Simulation summary

With r2SCAN+rVV10, we obtain for Hg2MnTe3 (No. 156) a computed E_gap of 0.3 eV.
Experiment gives CsAgZnS2 (Cmme) a band gap of 2.12 eV (UV-vis diffuse reflectance). With HSE06, we obtain for CsAgZnS2 (No. 67) a computed E_gap of 3.3 eV.
With HSE06, we obtain for RhPSe (No. 146) a computed E_gap of 1.8 eV.
With r²SCAN, we obtain for Gd2UO4Se (No. 166) a computed E_gap of 0.4 eV.
With PBE, we obtain for Ni5P (No. 124) a computed E_gap of 0.0 eV.
Calculations on TlCuHfS3 (Cmcm) with r2SCAN+rVV10 yield a computed E_gap of 1.0 eV.
Calculations on K6AgO2Cl (No. 123) with HSE06 yield a computed E_gap of 1.8 eV.
With r²SCAN, we obtain for TlOsCl6 (No. 216) a computed E_gap of 1.1 eV.
Calculations on β-HfNBr with HSE06 yield a computed E_gap of 2.8 eV.
Calculations on V3BrCl5 (Cm) with r²SCAN yield a computed E_gap of 1.9 eV.
With HSE06, we obtain for MnTcO3 (No. 62) a computed E_gap of 2.1 eV.
With r2SCAN+U, we obtain for CsCuMnF5 (No. 74) a computed E_gap of 0.6 eV.